Simulation summary

compound, space group, system, functional, remark, result, experiment
gamma-CuBr, F-43m, started as zinc blende, LDA, -, mean atomic volume 20.8 Å³/atom, volume 23.09 Å³/atom (diffraction)
SnSi5C6, "P3m1, trigonal", biaxially strained by +2.4% in the (0001) plane, MACE-MPA-0 (machine-learned potential), -, energy relative to the unstrained structure 17.98 meV per atom; mean in-plane stress (negative in compression) 10.01 GPa, -
CuO, Cmce, -2.4% biaxial strain in the (001) plane, r2SCAN+rVV10, -, electronic density of states near the Fermi level (within about 0.2 eV) 0.671 states/eV per atom, -
La2MgIn9, "P-3m1, trigonal", biaxially strained by -1.5% in the (0001) plane, PET-OMat-S (machine-learned potential), -, energy relative to the unstrained structure 3.046 meV per atom; mean in-plane stress (negative in compression) -1.326 GPa, -
ordered Sn0.25Ge0.75S0.5Se0.5, "Pm, monoclinic", -, rev-vdW-DF2, -, formation energy -0.37 eV per atom, -
MgTiO3, "R3m, rhombohedral", -, PBEsol, -, mean atomic volume 11.6 Å³/atom, MgTiO3 (R-3): volume 10.26 Å³/atom (diffraction)
Ta2WRu9, "P4/mmm, tetragonal", -, PBEsol, -, mean atomic volume 14.2 Å³/atom, -
Ca2OBr2, "Cmmm, orthorhombic", -, PBE, -, calculated minimum vertical band gap 3.406 eV, -
BeTeO4, "I-4, tetragonal", -, r2SCAN, -, mean atomic volume 14.8 Å³/atom, -
CaZnO2, "P3m1, trigonal", biaxially strained by -3% in the (11-20) plane, HSE06, -, calculated band gap Eg 3.26 eV, -
CdI2, -, "sheet, -1% biaxial strain in its plane", r2SCAN, -, ⟨dNN⟩ 3.004 Å; geometric thickness (center to center of the outermost atoms) 3.474 Å; min. I–1NN distance 3.004 Å; longest I bond length in the first coordination shell 3.004 Å, -
V3NiSi4, R3, -, LAK, doubtful: it includes the strain energy of another functional's geometry, formation energy -0.32 eV per atom, -
HfZr2NbO8, "P-4m2, tetragonal", biaxially strained by +1.5% in the (110) plane, PET-OMat-S (machine-learned potential), -, mean atomic volume 11.6 Å³/atom, -
CoNiCuAl3, "Amm2, orthorhombic", -, AM05, -, formation energy -0.51 eV per atom, -
Li3SiC2, "Imm2, orthorhombic", -, PET-MAD-S 1.6 (machine-learned potential), without LO-TO splitting, highest phonon wavenumber at q = 0 (without LO–TO splitting) 1882 cm-1, -
TiSSe, -, "2D sheet, ΔL/L0 = +2.4% along the in-plane direction orthogonal to a shortest lattice vector, other dimensions clamped", PET-OMat-S (machine-learned potential), -, "energy relative to the unstrained structure 3.801 meV per atom; σ2D (uniaxial, tensile positive) 1.428 N/m", -